First-principles data

Compound  Space group  System  Theory  Remark  Result  measured
BaSiP<sub>2</sub>O<sub>8</sub>  C2/m, no. 12  under biaxial strain of -2.4% in the (001) plane  r2SCAN  doubtful  hole mass (harmonic mean over directions) 2.232 m_e  -
CTi<sub>2</sub>  P-3m1, no. 164  in the unit cell of CV<sub>2</sub>  r2SCAN  -  density of states within about 0.2 eV of the Fermi level 0.541 states/eV per atom; mean Fermi velocity 3.199 10⁵ m/s; shear modulus (Hill average) 103.9 GPa; Young's modulus (Hill average) 278.5 GPa; elastic constant C11 592.1 GPa; elastic constant C12 160.8 GPa  -
Gd3YCd12  P-6m2  -  PBEsol  -  density 8.722 g/cm³; mean distance to the nearest neighbour 3.068 Å; lattice constant a 6.551 Å; lattice constant c 9.782 Å; mean distance from the Y site to its 12 nearest neighbours 3.201 Å  -
V<sub>7</sub>Cu  I4/mmm, no. 139  -  r2SCAN  -  density 6.687 g/cm³; mean distance to the nearest neighbour 2.533 Å; lattice constant a 4.176 Å; lattice constant c 11.97 Å; mean distance from the Cu site to its 8 nearest neighbours 2.585 Å  -
Ag<sub>2</sub>PbS<sub>3</sub>  Cc, no. 9  -  r2SCAN  -  density 5.667 g/cm³; mean distance to the nearest neighbour 2.516 Å; lattice constant a 7.190 Å; lattice constant b 12.46 Å; lattice constant c 7.217 Å; β of the conventional cell 109.8 °  -
TaCrAl6  P4/mmm  -  TM  -  volume 14.8 Å³ per atom  -
palladosilicide (Pd<sub>2</sub>Si)  -  uniaxially strained by +0.75% along [11-20]  r2SCAN  -  density of states within about 0.2 eV of the Fermi level 0.199 states/eV per atom; energy relative to the unstrained cell 0.200 meV/atom; uniaxial stress, positive in tension 0.656 GPa  -
CaFe<sub>2</sub>Si<sub>2</sub>  I4/mmm, no. 139  ε = -3% along [001], all other strain components zero  PBEsol  -  energy relative to the unstrained cell 7.286 meV/atom; uniaxial stress, positive in tension -4.870 GPa  -
TlNO<sub>2</sub>  P3<sub>1</sub>21, no. 152  -  SG4  -  mean electron mass 1.04 electron masses  -
GaAlBP3  Imm2  on the lattice of InAlBP3  rSCAN  -  mean electron mass 0.37 electron masses  -
AgYIn<sub>2</sub>I<sub>6</sub>  R3, no. 146  -  HSE06  -  density 4.535 g/cm³; mean distance to the nearest neighbour 2.956 Å; lattice constant a 8.427 Å; lattice constant c 21.22 Å; mean distance from the Ag site to its 6 nearest neighbours 3.425 Å  -
Ga3Al3P4Sb2  P3m1  -  PET-OMAD-S (machine-learned potential)  -  volume 22.9 Å³ per atom  -
NbPt2  Immm  -  SOGGA  -  volume 15.4 Å³ per atom  volume 15.60 Å³/atom (diffraction)
AuCuSb<sub>2</sub>O<sub>2</sub>Se<sub>2</sub>  P-4m2, no. 115  -  sX-LDA  -  calculated smallest direct gap 1.040 eV  -
Cs5AuCl4  C2/m  -  WC  -  hole mass (harmonic mean over directions) 4.508 m_e  -
ordered W<sub>0.75</sub>Mo<sub>0.25</sub>S<sub>2</sub>  Imm2, no. 44  under biaxial strain of -1% in the (010) plane  r²SCAN+D3(BJ)  -  volume 17.7 Å³ per atom  -